Computed values

Task: estimate the DFT-r2SCAN result for Ge2ZrHfO6 (space group P4/mmm) (remark: doubtful: it includes the strain energy of another functional's geometry).
Answer: formation enthalpy -2.25 eV atom⁻¹

Q: What does PET-OMat-S (machine-learned potential) give for ordered In0.5Ga0.5Sb (space group P3m1)?
A: The V/N is 33.4 Å³ per atom.

Q: What does DFT-PBE give for Ag3In3Au2 (space group Pmm2) (at 4 GPa)?
A: The V/N is 19.2 Å³ per atom.

Q: What does MEAM (force field) give for hexagonal close-packed Mg (-3.6% (11-20) biaxial strain, out-of-plane dimension fixed) (remark: without LO-TO splitting)?
A: The highest phonon wavenumber at q = 0 (without LO–TO splitting) is 290 cm⁻¹.
Measurements on unstrained Mg (hcp, P63/mmc) find a highest zone-centre phonon of 7.23 THz (290 K, Γ3+ mode, from force-constant fit to measured phonon data).

Task: estimate the DFT-PBE result for GaP (space group R-3m).
Answer: electron effective mass 0.26 m₀
In experiments on GaP (F-43m), the electron mass is 0.35 m_e (298 K).

Q: What does HSE06@PBE give for a free-standing 2D crystal of Ga2In2SSe3 (+1.2% in-plane biaxial strain) (remark: doubtful)?
A: The electron affinity χ is 4.34 eV.

Q: What does DFT-PBEsol give for PbCo2ZrO6 (space group P4/mmm)?
A: The density is 8.413 g/cm³, the average distance from each atom to its closest neighbor is 1.990 Å, the lattice parameter along the a axis is 3.645 Å, the c-axis lattice parameter is 7.612 Å and the average distance from the Pb site to its 20 nearest neighbors is 2.969 Å.

Task: estimate the DFT-r2SCAN result for Cd2PbSSe2 (space group I-4m2) (in the Cd2HgSSe2 lattice) (remark: doubtful).
Answer: orientationally averaged effective hole mass (harmonic average) 0.867 m₀

Q: What does GW (G0W0 from PBE) give for γ-CuBr (space group F-43m)?
A: The computed min. direct gap is 1.178 eV.
Measurements on it find a band gap of 3.08 eV (γ, cubic, direct, at low temperature).

Task: estimate the PET-OMAD-S (machine-learned potential) result for Cd3S6W (space group Fm-3m) (remark: without LO-TO splitting).
Answer: highest phonon wavenumber at q = 0 (without LO–TO splitting) 469 cm⁻¹

Task: estimate the PET-OMat-S (machine-learned potential) result for 2H-CSi.
Answer: elastic stiffness c44 155.1 GPa, Poisson's ratio from the Hill-averaged bulk and shear moduli 0.155, estimated Vickers hardness (empirical correlation) 28.27 GPa, longitudinal sound speed in the polycrystalline material 12.03 km/s, S-wave velocity of the polycrystalline material 7.686 km/s and ΘD (elastic) 1148 K
When CSi (3C, F-43m) is measured, the Debye temperature is 1200 K (quoted as acoustic-phonon Debye temperature, approximate). When CSi (phase not stated) is measured, the Poisson's ratio is 0.17 (single crystal), the Knoop hardness is 2600 kgf/mm² (500 g load), the longitudinal speed of sound is 11400 m/s and the transverse speed of sound is 7.5 km/s (ceramic, 298 K, hot-pressed).

Q: What does AM05 give for ZnTe (space group F-43m)?
A: The orientationally averaged effective hole mass (harmonic average) is 0.187 m₀.
Measurements on it find a hole mass of 0.6 m_e (zincblende).

Task: estimate the DFT (LDA) result for α-CsCl (space group Pm-3m).
Answer: V/N 31.0 Å³ per atom
In the lab, it shows a volume of 34.84 Å³/atom (diffraction).

Q: What does DFT-PBEsol give for PdTi2Zn (space group P4/mmm) (in the Mn2PdZn lattice)?
A: The density of states within about 0.4 eV of the Fermi energy is 0.968 states/eV per atom.

Task: estimate the DFT-PBEsol result for ordered PbTe0.5S0.5 (space group Cm).
Answer: V/N 30.3 Å³ per atom

Q: What does DFT-PBE give for Sc2ZrAs2Se2 (space group Pmmm)?
A: The density of states within about 0.2 eV of the Fermi energy is 0.376 states/eV per atom.

Q: What does DFT-PBEsol give for BiAlO3 (space group R-3c) (at 2 GPa)?
A: The lattice parameter along the a axis is 5.343 Å, the c-axis lattice parameter is 12.88 Å, the density is 8.886 g/cm³, the average distance from each atom to its closest neighbor is 1.996 Å and the average distance from the Bi site to its 12 nearest neighbors is 2.666 Å.
In the lab, BiAlO3 (perovskite, R3c) at ambient pressure shows a density of 8.201 g/cm³ (from unit-cell volume).

Q: What does DFT-r2SCAN give for CrO8Ta3 (space group Immm)?
A: The computed band gap is 0.00 eV.

Q: What does MACE-MPA-0 (machine-learned potential) give for PtNi3Si4 (space group P21) (+4.5% uniaxial strain along [001])?
A: The energy difference ΔE with respect to the unstrained lattice is 5.484 meV/atom and the uniaxial stress σ (positive in tension) is 3.025 GPa.

Task: estimate the DFT-PBEsol result for a free-standing 2D crystal of AsSbSc2Se3Te3.
Answer: average distance from each atom to its closest neighbor 2.707 Å, geometric thickness (center to center of the outermost atoms) 6.889 Å, lattice parameter along the a axis 3.988 Å, length of lattice vector b 6.915 Å and average distance from the Sc site to its 6 nearest neighbors 2.852 Å

Q: What does DFT-PBE give for CoSiV (space group Pnma) (-2% (100) biaxial strain)?
A: The lattice parameter along the a axis is 6.075 Å, the length of lattice vector b is 3.491 Å, the c-axis lattice parameter is 6.703 Å, the density is 6.446 g/cm³, the average distance from each atom to its closest neighbor is 2.312 Å and the minimum first-shell distance around Co is 2.218 Å.
In experiments on CoSiV (Pnma), a = 5.941 Å (powder, Guinier X-ray diffraction, on the paper's own axes).

Q: What does PET-OMat-S (machine-learned potential) give for AuBiS2 (space group Amm2) (remark: without LO-TO splitting)?
A: The highest phonon wavenumber at q = 0 (without LO–TO splitting) is 223 cm⁻¹.

Q: What does PET-OMat-S (machine-learned potential) give for HoPtSb (space group F-43m)?
A: The softest optical mode frequency at q = 0 (negative if unstable) is 124.1 cm⁻¹.

Q: What does DFT (LDA) give for C2Cs2Pd (space group P-3m1)?
A: The density is 4.902 g/cm³, the average distance from each atom to its closest neighbor is 2.178 Å, the lattice parameter along the a axis is 5.458 Å, the c-axis lattice parameter is 5.203 Å and the average distance from the Cs site to its 12 nearest neighbors is 3.557 Å.
In experiments on it, a = 5.624 Å (X-ray powder diffraction).